Task: estimate the r2SCAN meta-GGA result for NRuTa in No. 129.
Answer: density of states within about 0.4 eV of the Fermi energy 0.569 states/eV per atom and maximum zone-centre phonon frequency ω_max of the modelled cell 594.9 cm^-1

In experiments on Zn2GeO4 (R-3), the volume is 13.41 Å³/atom (diffraction).
Task: estimate the r2SCAN+D3(BJ)-ATM result for cubic spinel Zn2GeO4 in Fd-3m.
Answer: volume 10.3 Å³/atom